First-principles data

| Formula | Symmetry | Case | Theory | Remark | Result | observed |
|---|---|---|---|---|---|---|
| BeCdS2 | I-42d | - | the Bethe-Salpeter equation (on r2SCAN's bands) | - | BSE-calculated electron–hole binding energy of the lowest-lying spin-singlet exciton 0.116 eV; energy of the first bright exciton relative to the lowest singlet exciton 0.000 meV; energy spacing from the lowest singlet exciton (S1) to the first nondark one 0.000 meV; first bright exciton's total oscillator strength 0.23 per nm³; oscillator strength f of the lowest-energy bright exciton, maximized over light polarization 0.7 per nm³; ΔEST 9.1 meV | - |
| SnZnAsP | I2_12_12_1 | - | phonons at Γ and the response to a field (r2SCAN) | - | static dielectric constant used in AMSET 14.2; effective polar phonon frequency in energy units 35 meV | - |
| T′-lanthanum copper oxide | I4/mmm | - | r2SCAN+U | - | cell volume per atom 14.4 Å3/atom | La2CuO4 (Cmce): volume 13.58 Å³/atom (diffraction) |
| nitryl fluoride | C2/c | (010) surface | r2SCAN+rVV10 | - | surface energy σ 0.12 J m⁻² | - |
| V2ZnK2O7 | P-42_1m | (001) surface | r2SCAN+rVV10 | - | valence band maximum below the vacuum level 4.55 eV | - |
| TiNi3Li2O8 | P2_12_12_1 | - | r2SCAN+U | without scattering by spins | BTE-calculated LTC along the a axis at room temperature using r2SCAN+U 9.61 W/(m K); lattice contribution to the thermal conductivity along b at room temperature (Peierls–Boltzmann equation, r2SCAN with a Hubbard U correction) 8.84 W/(m K); κL along c at room temperature (r2SCAN+U, phonon BTE) 8.40 W/(m K); largest principal value of the r2SCAN+U BTE lattice thermal conductivity tensor at room temperature 9.61 W/(m K); orientation-averaged κph at room temperature with all elements monoisotopic (Boltzmann transport, r2SCAN with a Hubbard U correction) 9.04 W/(m K) | - |
| Re2Mo3C4 | R3m | - | DFT (r2SCAN) | - | net magnetization 0.00 μ_B/atom | - |
| NiSrBa3O5 | P4/nmm | - | r2SCAN+U | - | frequency of the lowest-lying optical mode 28 cm⁻¹ | - |
| ScGeSbTe4 | Pnma | - | hybrid DFT (HSE06) | - | computed direct band gap 0.69 eV | - |
| BiMg2CsSe | Cmcm | (010) surface | r2SCAN+rVV10 | - | surface energy σ 0.31 J m⁻² | - |
| chromium(III) tantalate | P2/c | - | r2SCAN+U | - | ρ_calc 7.69 g/cm^3; decomposition energy (negative if stable) -26 meV per atom | - |
| CaSi2C2 | R-3m | - | hybrid DFT (HSE06) | - | E_form -0.15 eV atom⁻¹ | - |